Computed values

B2AsSb (R3m), +3% uniaxial strain along [1-100] by DFT-LDA => volume 15.6 Å³ per atom
MgIrZn2 (P4/mmm, #123) by HISS => volume 14.5 Å³ per atom
Mg2GeO4 (Imma), -1% uniaxial strain along [001] by rigid-ion Morse (force field) => volume 10.5 Å³ per atom; vs lab value: unstrained Mg2GeO4 (Fd-3m): volume 10.01 Å³/atom (diffraction)
B2PAs (P-4m2, #115) by PET-MAD-S 1.6 (machine-learned potential) => volume 12.6 Å³ per atom
In3N2P (I-4m2, #119) by HSE => volume 18.4 Å³ per atom
Ba3SrAg4Se6 (Cm) by HSE => volume 28.0 Å³ per atom
CaAg2Ge2 (I4/mmm, #139), -2% uniaxial strain along [110] by GGA-PBEsol => volume 19.7 Å³ per atom; vs lab value: unstrained CaAg2Ge2 (I4/mmm): volume 20.49 Å³/atom (diffraction)
CuInAl4O8 (F-43m) by r²SCAN => volume 9.9 Å³ per atom
ordered Nb0.2Ta0.8 (I4/mmm, #139) by r²SCAN => volume 18.0 Å³ per atom
Nb2MoPd (P4/mmm, #123) by rev-vdW-DF2 => volume 16.7 Å³ per atom
Au4H4SeS3 (Cm, #8) by rVV10 => volume 19.3 Å³ per atom
Zr3Ta2Al (Cmmm, #65) by r²SCAN+rVV10 => volume 20.0 Å³ per atom
trigonal barium silicide by GGA-PBEsol => volume 24.5 Å³ per atom; vs lab value: volume 25.20 Å³/atom (diffraction)
La2Te2S (R-3m, #166) by rVV10 => volume 35.8 Å³ per atom
Hg2Zn4S5Se (R3m, #160), +2% biaxial strain in the (0001) plane by Stillinger-Weber (force field) => volume 22.4 Å³ per atom
Ni4Mg2In5Sn (P-42m, #111) by SOGGA => volume 18.8 Å³ per atom
Sr2Au (Pnnm), -1.2% biaxial strain in the (010) plane by r²SCAN+SOC => volume 40.8 Å³ per atom
HfZr2Cu (P4/mmm) by r²SCAN+SOC => volume 20.0 Å³ per atom
ordered Ge0.5Si2.5N4 (F-43m, #216), -1.6% uniaxial strain along [111] by HSE => volume 8.3 Å³ per atom
antiperovskite Sr3SnO by SOGGA11-X => volume 27.5 Å³ per atom
ordered KNaSe0.5Te0.5 (P4mm, #99) by DFT-LDA => volume 29.5 Å³ per atom
YSH (P63/mmc, #194) by GGA-PBEsol => volume 14.6 Å³ per atom
IrWO5 (I4mm, #107) by OFR2 => volume 17.7 Å³ per atom
PdAuIn (Imma) by GGA-PBEsol => volume 20.3 Å³ per atom
CsVCl6 (C2/m, #12) by r²SCAN => volume 31.0 Å³ per atom
SbAlO3 (Pm-3m) by GGA-PBEsol => volume 10.3 Å³ per atom
Sn2Ge4Si3C3 (P1, #1) by GGA-PBEsol (remark: doubtful: it relaxed to a cell whose proportions differ from the given one's by over 8%) => volume 17.9 Å³ per atom
Zr5In (Cmmm, #65) by DFT-LDA => volume 21.3 Å³ per atom
CoRh3As4 (Pm, #6) by GGA-PBEsol => volume 14.7 Å³ per atom
Hg2Ge2N3As (C2, #5) by DFT-LDA => volume 15.5 Å³ per atom
BaBi2O4 (C2/m, #12), at 3 GPa by rVV10 => volume 18.1 Å³ per atom
In2Ga2PSbN2 (Pm, #6) by GGA-PBEsol => volume 19.0 Å³ per atom